DFT results

crystal, symmetry, system, method, remark, bulk modulus [GPa], observed
Li2MgGa, P63/mmc, -, PET-MAD-S 1.6 (machine-learned potential), -, 32, -
In2SSe, No. 160, -, LDA, -, 32, -
LiCuB2C2, Imm2, -, PET-OMAD-S (machine-learned potential), -, 162, -
C3Sc4, No. 166, -, PET-OMat-S (machine-learned potential), -, 118, C3Sc4 (I-43d): bulk modulus = 157 GPa
TaNbP2, P-6, -, PET-OMAD-S (machine-learned potential), -, 144, -
CGeSnTi, No. 156, -, MACE-MPA-0 (machine-learned potential), doubtful: it relaxed to a cell whose proportions differ from the given one's by over 8%, 75, -
CrN3TaTi, No. 164, -, PET-OMat-S (machine-learned potential), -, 247, -
Si7Sn, No. 115, -, GFN1-xTB (tight binding), -, 82, -
AlGaN2, No. 31, -, PBE, -, 183, -
Cs-I, -, -, PBEsol, -, 2, bulk modulus = 2.1 GPa (corrected to 0 K and for zero-point phonon effects)
Ru3Pt, Pm-3m, on the lattice of Fe3Pt, PBEsol, -, 548, -
Na3PS2Se2, No. 4, -, MACE-MPA-0 (machine-learned potential), -, 20, -